MgZnSSe (space group R3m); vdW-DF2; calculated band gap: 1.53 eV
AgMnTe$_{2}$ (space group Cm); HSE06 hybrid DFT; calculated band gap: 0.00 eV
FeRh$_{4}$AuGa$_{2}$ (space group P4/mmm), cell parameters taken from FeRh$_{4}$CuGa$_{2}$; MGGAC; calculated band gap: 0.00 eV
Lu5Se4S (space group I4/mmm), -2% biaxial strain in the (001) plane; HSE06 hybrid DFT; calculated band gap: 0.00 eV
LaCuSe$_{2}$ (space group P6$_{3}$/mmc); DFT-LDA; calculated band gap: 1.75 eV
NbPt$_{3}$Se$_{6}$Te$_{2}$ (space group P3m1); r2SCAN+D3(BJ); calculated band gap: 0.00 eV
Mn<sub>4</sub>Sm<sub>2</sub>Sn<sub>4</sub>Y (space group Immm); PBEsol+DMFT (remark: 4f levels left out); calculated band gap: 0.00 eV
1T-TaTe$_{2}$ (space group P$\bar{3}$m1); OFR2; calculated band gap: 0.00 eV [lab value: TaTe2 (C2/m): band gap 0 eV (metallic, no gap)]
CdHgZn2Te2Se2 (space group P1); HSE06 hybrid DFT; calculated band gap: 1.24 eV
Si4GeSn3 (space group P3m1), -0.8% biaxial strain in the (0001) plane; r2SCAN+D3(BJ) (remark: doubtful: the gap is so narrow that the bands may be crossed or inverted); calculated band gap: 0.03 eV
TiReS$_{4}$ (space group P$\bar{3}$m1), P = 4 GPa; HSE06 hybrid DFT; calculated band gap: 0.00 eV
C3H6CrN2O6 (space group P21/m), -2.25% biaxial strain in the (001) plane, other dimensions held; HSE06 hybrid DFT; calculated band gap: 2.82 eV